Computed values

Compound; Space group; System; observed; Functional; Remark; Result
Al3RuW; I4mm, No. 107; -; -; DFT-PBE; -; "lattice constant a 3.123 Å; unit cell dimension c 14.94 Å; crystallographic density Dx 8.339 g/cm3; average nearest-neighbour interatomic distance 2.618 Å"
O2PbSTi; Pmm2, No. 25; -; -; rev-vdW-DF2; -; "lattice constant a 3.744 Å; cell length b 4.893 Å; unit cell dimension c 4.468 Å; crystallographic density Dx 6.473 g/cm3; average nearest-neighbour interatomic distance 2.124 Å"
LaPb2TaO6; P4/mmm; at 12 GPa; -; DFT-PBE; -; "lattice constant a 4.232 Å; unit cell dimension c 8.471 Å; crystallographic density Dx 9.088 g/cm3; average nearest-neighbour interatomic distance 2.210 Å; mean distance between the lanthanum site and the 6 closest atoms 2.190 Å"
FeNi2O6Te; R3, No. 146; -1% isotropic strain within the (0001) plane; -; DFT-PBE; not the ground state; "lattice constant a 5.177 Å; unit cell dimension c 14.06 Å; crystallographic density Dx 6.057 g/cm3; average nearest-neighbour interatomic distance 2.002 Å; minimum first-shell coordination distance d_min of Fe 1.973 Å; maximum first-shell Fe–neighbour separation r_max 2.216 Å"
AgAlCuPt; Pmmm, No. 47; -1% uniaxial strain parallel to [010]; -; DFT-r2SCAN; -; "lattice constant a 3.605 Å; cell length b 3.849 Å; unit cell dimension c 4.152 Å; crystallographic density Dx 11.34 g/cm3; average nearest-neighbour interatomic distance 2.637 Å; minimum first-shell coordination distance d_min of Cu 2.637 Å"
Mg2O5Zn3; Cm, No. 8; +2.4% isotropic strain within the (001) plane; -; DFT-r2SCAN; -; "lattice constant a 10.93 Å; cell length b 3.310 Å; unit cell dimension c 7.873 Å; crystallographic density Dx 4.497 g/cm3; average nearest-neighbour interatomic distance 1.977 Å; minimum first-shell coordination distance d_min of O 1.967 Å"
BiF6Tl3; Fm-3m, No. 225; -; -; DFT-PBE; -; "lattice constant a 9.816 Å; crystallographic density Dx 6.575 g/cm3; average nearest-neighbour interatomic distance 2.547 Å; minimum first-shell coordination distance d_min of Bi 2.269 Å; maximum first-shell Bi–neighbour separation r_max 2.269 Å"
As4Au4Co4LaY; Pm, No. 6; -; -; DFT-PBEsol; -; "lattice constant a 7.501 Å; cell length b 3.754 Å; unit cell dimension c 8.368 Å; crystallographic density Dx 10.99 g/cm3; average nearest-neighbour interatomic distance 2.496 Å; conventional unit cell angle β 96.02 degrees"
CuS3Ta; Pnma, No. 62; +2.4% isotropic strain within the (001) plane; CuS3Ta (Pnma): a = 9.49, b = 3.53, c = 11.82 Å (diffraction, on the paper's own axes); DFT-PBEsol; -; "lattice constant a 9.606 Å; cell length b 3.552 Å; unit cell dimension c 11.48 Å; crystallographic density Dx 5.776 g/cm3; average nearest-neighbour interatomic distance 2.274 Å; minimum first-shell coordination distance d_min of S 2.258 Å"
AgNb; Cmmm, No. 65; -; -; DFT-PBEsol; doubtful; "lattice constant a 3.308 Å; cell length b 4.271 Å; unit cell dimension c 4.786 Å"
HfTa3; Cmmm, No. 65; +3% uniaxial strain parallel to [001]; -; DFT-PBEsol; -; "lattice constant a 3.250 Å; cell length b 4.711 Å; unit cell dimension c 9.749 Å; crystallographic density Dx 16.05 g/cm3; average nearest-neighbour interatomic distance 2.844 Å; minimum first-shell coordination distance d_min of Ta 2.838 Å"
In5AlP4As2; Cm; +3% biaxial strain in the (001) plane; -; DFT-PBEsol; -; "lattice constant a 22.27 Å; cell length b 4.280 Å; unit cell dimension c 7.106 Å; crystallographic density Dx 4.574 g/cm3; average nearest-neighbour interatomic distance 2.527 Å; minimum first-shell coordination distance d_min of As 2.516 Å"
CdCu2MgO4; Pm, No. 6; -; -; DFT-PBEsol; -; "lattice constant a 5.286 Å; cell length b 3.326 Å; unit cell dimension c 5.627 Å; crystallographic density Dx 5.536 g/cm3; conventional unit cell angle β 96.25 degrees"
GeSiTi2; C2/m, No. 12; -2.4% isotropic strain within the (001) plane; -; DFT-PBEsol; -; "lattice constant a 8.184 Å; cell length b 3.540 Å; unit cell dimension c 4.459 Å; crystallographic density Dx 5.563 g/cm3; average nearest-neighbour interatomic distance 2.569 Å; minimum first-shell coordination distance d_min of Si 2.559 Å"
Cd2Mn2Nb2O9; P-3c1, No. 165; -; -; PBE+U; -; "lattice constant a 5.543 Å; unit cell dimension c 14.54 Å"
Au2Ca4Gd; P-1, No. 2; -; -; PBE+U; -; "lattice constant a 6.834 Å; cell length b 7.697 Å; unit cell dimension c 9.015 Å"
Ge3N16Si6Sn3; P1, No. 1; -0.75% isotropic strain within the (010) plane; -; DFT-r2SCAN; -; "lattice constant a 5.931 Å; cell length b 8.156 Å; unit cell dimension c 8.084 Å; crystallographic density Dx 4.711 g/cm3; average nearest-neighbour interatomic distance 1.762 Å; minimum first-shell coordination distance d_min of Ge 1.803 Å"
ZnV2O6; C2; +1.5% biaxial strain in the (001) plane; -; DFT-PBEsol; doubtful; "lattice constant a 10.04 Å; crystallographic density Dx 3.569 g/cm3; maximum first-shell Zn–neighbour separation r_max 1.940 Å; lattice strain perpendicular to the (001) planes -0.623 %"
MoSe8Ta2W; P3m1, No. 156; -; -; PBE+D3(BJ); -; "lattice constant a 3.353 Å; unit cell dimension c 25.37 Å; crystallographic density Dx 8.557 g/cm3; average nearest-neighbour interatomic distance 2.564 Å; minimum first-shell coordination distance d_min of Ta 2.581 Å; maximum first-shell Ta–neighbour separation r_max 2.582 Å"
Cr4CsO8; I4/m, No. 87; -; -; PBE+U; -; "lattice constant a 10.05 Å; unit cell dimension c 3.063 Å"
CdHgTe2; P3m1; at 1 GPa; -; DFT (LDA); -; "lattice constant a 4.516 Å; unit cell dimension c 7.411 Å; crystallographic density Dx 7.210 g/cm3; average nearest-neighbour interatomic distance 2.768 Å; minimum first-shell coordination distance d_min of Hg 2.773 Å; maximum first-shell Hg–neighbour separation r_max 2.778 Å"
NbWS3Se; P3m1; -1% biaxial strain in the (0001) plane; -; PBE+D3(BJ); -; "lattice constant a 3.217 Å; unit cell dimension c 12.23 Å; crystallographic density Dx 6.845 g/cm3; average nearest-neighbour interatomic distance 2.449 Å; minimum first-shell coordination distance d_min of S 2.420 Å; maximum first-shell S–neighbour separation r_max 2.432 Å"
Al2NP; P3m1; +1% biaxial strain in the (0001) plane; -; DFT-PBEsol; -; "lattice constant a 3.491 Å; unit cell dimension c 5.744 Å; crystallographic density Dx 2.709 g/cm3; average nearest-neighbour interatomic distance 2.030 Å; minimum first-shell coordination distance d_min of N 1.898 Å; maximum first-shell N–neighbour separation r_max 2.068 Å"
MoNb3O6; R3, No. 146; -; -; DFT-r2SCAN; -; "lattice constant a 4.882 Å; unit cell dimension c 16.43 Å; crystallographic density Dx 6.911 g/cm3; average nearest-neighbour interatomic distance 2.091 Å; minimum first-shell coordination distance d_min of O 2.086 Å; maximum first-shell O–neighbour separation r_max 2.164 Å"
SeTe; P3221, No. 154; -1.6% isotropic strain within the (0001) plane; -; PBE+D3(BJ); -; "lattice constant a 4.101 Å; unit cell dimension c 11.26 Å; crystallographic density Dx 6.278 g/cm3; average nearest-neighbour interatomic distance 2.686 Å; minimum first-shell coordination distance d_min of Te 2.686 Å; maximum first-shell Te–neighbour separation r_max 2.686 Å"
Ba2CdGeO5; Pmm2; at 6 GPa; -; DFT-r2SCAN; -; "lattice constant a 4.034 Å; cell length b 8.238 Å; unit cell dimension c 4.283 Å; crystallographic density Dx 6.298 g/cm3; average nearest-neighbour interatomic distance 2.081 Å; minimum first-shell coordination distance d_min of O 1.728 Å"
Mo2N; R-3m; +1.5% uniaxial strain along [0001]; unstrained Mo2N (cubic, Fm-3m): density 9.46 g/cm³ (298 K); DFT-PBEsol; -; "lattice constant a 2.858 Å; unit cell dimension c 14.99 Å; crystallographic density Dx 9.673 g/cm3; average nearest-neighbour interatomic distance 2.132 Å; minimum first-shell coordination distance d_min of Mo 2.132 Å; maximum first-shell Mo–neighbour separation r_max 2.132 Å"
Mo3AlC2; P63/mmc; -1.2% biaxial strain in the (0001) plane; -; DFT-r2SCAN; -; "lattice constant a 3.012 Å; unit cell dimension c 18.71 Å; crystallographic density Dx 7.654 g/cm3; average nearest-neighbour interatomic distance 2.223 Å; minimum first-shell coordination distance d_min of Mo 2.086 Å; maximum first-shell Mo–neighbour separation r_max 2.182 Å"
Zr4WC5; R-3m; -1.2% uniaxial strain along [0001]; -; DFT-PBEsol; -; "lattice constant a 3.259 Å; unit cell dimension c 39.37 Å; crystallographic density Dx 8.373 g/cm3; average nearest-neighbour interatomic distance 2.279 Å; minimum first-shell coordination distance d_min of W 2.209 Å; maximum first-shell W–neighbour separation r_max 2.209 Å"
FeMnTe2; P-3m1, No. 164; +0.5% isotropic strain within the (0001) plane; -; DFT-PBEsol; -; "lattice constant a 4.090 Å; unit cell dimension c 5.192 Å; crystallographic density Dx 8.078 g/cm3; average nearest-neighbour interatomic distance 2.616 Å; minimum first-shell coordination distance d_min of Mn 2.596 Å; maximum first-shell Mn–neighbour separation r_max 2.757 Å"
HgPbSeTe; R3m, No. 160; -; -; PBE+D3(BJ); -; "lattice constant a 4.520 Å; unit cell dimension c 23.95 Å; crystallographic density Dx 7.223 g/cm3; average nearest-neighbour interatomic distance 2.818 Å"
HfZrS2Se2; P-3m1; +2% biaxial strain in the (0001) plane; -; PBE+D3(BJ); -; "lattice constant a 3.741 Å; unit cell dimension c 11.72 Å; crystallographic density Dx 5.752 g/cm3; average nearest-neighbour interatomic distance 2.626 Å; minimum first-shell coordination distance d_min of S 2.567 Å; maximum first-shell S–neighbour separation r_max 2.567 Å"